First-principles data

DFT-PBE predicts that rhombohedral In1 O3 Y1 in R32, No. 155 has a unit cell dimension a of 5.668 Å, a lattice parameter c of 15.18 Å, a ρ_calc of 5.936 g/cc and an average distance from each atom to its closest neighbor of 2.200 Å.

DFT-PBEsol predicts that ilmenite CdTiO3 in R-3 (-1% biaxial strain in the (0001) plane) has a calculated lowest direct band-gap energy E_dir of 3.061 eV. Measurements on CdTiO3 (R-3) find a band gap of 4.0 eV (film, 151.04 nm, UV-Vis transmission).

DFT-PBEsol predicts that orthorhombic Ca2Si has a lowest Γ-point phonon frequency excluding acoustic modes (imaginary reported as negative) of 95.39 cm^-1.

EAM (force field) gives AgCu2Al2 in R3m a C44 of 31.17 GPa, a ν_VRH of 0.361, a polycrystalline longitudinal elastic wave velocity v_l of 4.995 km s⁻¹, a polycrystalline shear wave velocity of 2.333 km s⁻¹ and an elastic Debye temperature θ_D of 317.0 K.

DFT-r2SCAN gives a two-dimensional (2D) nanosheet of Ga1 S1 (+1.2% biaxial strain in its plane) an IP of 6.44 eV.

DFT (LDA) gives tetragonal Cd1 S2 Zn1 in P-4m2, No. 115 (+1% uniaxial strain along [110]) a m_e* of 0.14 m₀.

revPBE predicts that Sc2Al3BN6 in Cm (remark: doubtful: it includes the strain energy of another functional's geometry) has an enthalpy of formation of -1.04 eV/atom.

rVV10 predicts that monoclinic Re1 S4 Sn1 in P2/m, No. 10 has an electronic density of states near the Fermi level (within about 0.2 eV) of 0.616 states/eV per atom.